Simulation summary

| crystal | symmetry | functional | atomic volume [Å3/atom] | experiment |
|---|---|---|---|---|
| UNI | P4/nmm | r2SCAN+rVV10 | 24 | volume 24.43 Å³/atom (diffraction) |
| RhPdLiF₆ | P-31c, no. 163 | DFT (r2SCAN) | 12 | - |
| Be₂LuF₇ | Cmmm, no. 65 | DFT-PBE | 21 | - |
| TlZn₅Ba₅ | P-6m2, no. 187 | DFT (r2SCAN) | 32 | - |
| Ni4GeSi | Pmc21 | DFT (r2SCAN) | 11 | - |
| AlLaTeO₆ | P312, no. 149 | DFT (r2SCAN) | 13 | - |
| B1 CsH | - | DFT (r2SCAN) | 32 | volume 32.40 Å³/atom (diffraction) |
| Zn2SnSe4 | P-42m | hybrid DFT (HSE06) | 26 | - |
| CuY₂KS₄ | Cmcm, no. 63 | DFT-PBEsol | 22 | volume 22.50 Å³/atom (diffraction) |
| epsilon-FeO₂H | Pmn2₁, no. 31 | r2SCAN+rVV10 | 8 | volume 8.19 Å³/atom (diffraction) |
| SnPtLu | P-62m, no. 189 | DFT-PBEsol | 20 | - |
| IrMgBiNaO₆ | R3, no. 146 | DFT (r2SCAN) | 12 | - |